First-principles data

formula  symmetry  system  method  remark  top optical phonon [cm-1]  measured
InGa2AsSb2  P3m1  -4.5% biaxial strain in the (10-10) plane  MACE-MPA-0 (machine-learned potential)  without LO-TO splitting  224  -
Cd2SnGeP4  I-4  +3.6% biaxial strain in the (100) plane  DFT-r2SCAN  without LO-TO splitting  346  -
Ba2Cu2Cd2S5  C2/m  -  DFT-PBEsol  without LO-TO splitting  298  -
Tl2SnMg2Te4  C2/m  -  DFT-r2SCAN  without LO-TO splitting  277  -
CaLaPd2As2  P-3m1  -  DFT-PBEsol  without LO-TO splitting  229  -
GaAl3N3P  Cm  -1.5% biaxial strain in the (010) plane  DFT-PBEsol  without LO-TO splitting  655  -
WCr2  Fd-3m  -  DFT-PBEsol  without LO-TO splitting  442  -
ZrNi2Si2  I4/mmm  -  DFT-HSE06  without LO-TO splitting  486  -
CsO3Cl  R3m  -  DFT-r2SCAN  without LO-TO splitting  915  -
CoPt2Ni  P2/m  +2.4% biaxial strain in the (001) plane, other dimensions held  DFT-PBEsol  without LO-TO splitting  227  -
NaBO2  Cmc21  -3% uniaxial strain along [010]  DFT-PBEsol  without LO-TO splitting  1446  -
V5Pb  Cmmm  -  DFT-r2SCAN  without LO-TO splitting  320  -
SrNiBr6  R-3m  -  DFT-r2SCAN  without LO-TO splitting  264  -
MgYAuGa  F-43m  -1% uniaxial strain along [110]  MACE-MPA-0 (machine-learned potential)  without LO-TO splitting  197  -
MoPt8  I4/mmm  -  EAM (force field)  without LO-TO splitting  170  -
monteponite (CdO)  -  -  BLYP  without LO-TO splitting  216  highest zone-centre phonon = 262 cm⁻¹ (rocksalt, infrared measurements)